First-principles data

- CaGe2O5 [Pbam, No. 55], K incorporated on the Ca sublattice, 1 out of 4: DFT-HSE06 calculated maximum bandgap in the neighbourhood of the Fermi energy 2.328 eV, calculated HOMO-LUMO energy gap ΔEHL 2.328 eV, net μ_spin per cell 1 μB, largest local spin magnetic moment μ_spin 0.479 μB
- Mg2Cd2STe3 [P1, No. 1]: mBJ calculated maximum bandgap in the neighbourhood of the Fermi energy 2.243 eV, calculated HOMO-LUMO energy gap ΔEHL 2.243 eV
- MgCd6ZnSe8 [I-4m2, No. 119], neutral Se vacancy (next to 3 Cd and 1 Mg), 32-site supercell: DFT-PBEsol calculated maximum bandgap in the neighbourhood of the Fermi energy 1.250 eV, calculated HOMO-LUMO energy gap ΔEHL 1.250 eV
- ZnAs2 [P43212, No. 96]: DSH calculated maximum bandgap in the neighbourhood of the Fermi energy 1.688 eV, calculated HOMO-LUMO energy gap ΔEHL 1.688 eV; vs experiment: ZnAs2 (P21/c): band gap 0.92 eV
- chalcopyrite ZnSiP2 [I-42d, No. 122]: DFT-HSE06 calculated maximum bandgap in the neighbourhood of the Fermi energy 2.003 eV, calculated HOMO-LUMO energy gap ΔEHL 2.003 eV; vs experiment: band gap 2.07 eV (experimental pseudodirect gap quoted from Landolt-Börnstein)
- Sc5Al3N8 [P-4]: TPSSh calculated maximum bandgap in the neighbourhood of the Fermi energy 3.266 eV, calculated HOMO-LUMO energy gap ΔEHL 3.266 eV
- K2As3 [Fmmm, No. 69], neutral K vacancy (8-fold site), 30-site supercell: DFT-PBEsol calculated maximum bandgap in the neighbourhood of the Fermi energy 0.405 eV, calculated HOMO-LUMO energy gap ΔEHL 0.000 eV
- In3GaP4 [Pmm2]: DFT-PBEsol calculated maximum bandgap in the neighbourhood of the Fermi energy 0.723 eV, calculated HOMO-LUMO energy gap ΔEHL 0.723 eV; vs experiment: In0.75Ga0.25P (P63mc): band gap 1.6 eV (nanostructure, 10 K, photoluminescence assigned to band-to-band emission)
- MgCd2Zn3O6 [Pm, No. 6], neutral Cd vacancy (site 2 of 2), 24-site supercell: DFT-HSE06 calculated maximum bandgap in the neighbourhood of the Fermi energy 0.825 eV, calculated HOMO-LUMO energy gap ΔEHL 0.596 eV, net μ_spin per cell 2 μB, largest local spin magnetic moment μ_spin 0.700 μB
- In3Ga2As4Sb [Cm], neutral Ga-on-In antisite (site 2 of 3), 30-atom cell: HSEsol calculated maximum bandgap in the neighbourhood of the Fermi energy 0.350 eV, calculated HOMO-LUMO energy gap ΔEHL 0.350 eV
- alpha-Ga4GeO8 [C2/m, No. 12], Se incorporated on the O sublattice (next to 1 Ga and 2 Ge), 1 out of 24: CAM-B3LYP calculated maximum bandgap in the neighbourhood of the Fermi energy 6.347 eV, calculated HOMO-LUMO energy gap ΔEHL 6.347 eV
- K4Cu2SbBi [Amm2, No. 38], Si incorporated on the Sb sublattice, 1 out of 4: PBEsol+D3(BJ) (remark: doubtful: the moment doesn't fit the electron count, so bands are partly filled on this k-mesh) calculated maximum bandgap in the neighbourhood of the Fermi energy 0.520 eV, calculated HOMO-LUMO energy gap ΔEHL 0.000 eV